CrBr2 (C2/m): theory against experiment

Cohesive energy: calculated: r2SCAN meta-GGA 3.06 eV/atom; r2SCAN+rVV10 3.22 eV/atom | lab: 3.18 eV per atom (heats of formation)
Formation energy: calculated: r2SCAN+rVV10 -0.987 eV/atom; r2SCAN meta-GGA -1.014 eV/atom; r2SCAN+U+rVV10 -0.965 eV/atom | lab: -302.1 kJ/mol, or -1.044 eV/atom (formation enthalpy, monoclinic, 298 K); -72.2 kcal/mol, or -1.04 eV/atom (formation enthalpy, monoclinic, 298 K); -298 kJ/mol, or -1.03 eV/atom (formation enthalpy, monoclinic)
Curie-Weiss temperature: calculated: r2SCAN+U+rVV10 -59 K | lab: -173 K (with the field in the plane of the layers, from the magnetic susceptibility, on a single crystal)
Density: calculated: r2SCAN meta-GGA 4.13 g/cm³; r2SCAN+U+rVV10 4.39 g/cm³; rVV10 4.374 g/cm³; r2SCAN+rVV10 4.44 g/cm³ | lab: 4.356 g/cm³; 4.36 g/cm³ (monoclinic); 4.236 g/cm³ (monoclinic, 298 K); 4.37 g/cm³